Computed values

Within PBEsol, Ge5SnSiC5 (space group Pm) (+0.5% uniaxial strain along [010]) is found to have a mean atomic volume of 13.9 Å³ per atom.
When unstrained InAs (F-43m) is measured, the volume is 27.79 Å³/atom (diffraction). cubic InAs (space group F-43m) ([111] axis strained uniaxially by +1.5%) was studied in GFN1-xTB (tight binding), where its mean atomic volume equals 28.3 Å³ per atom.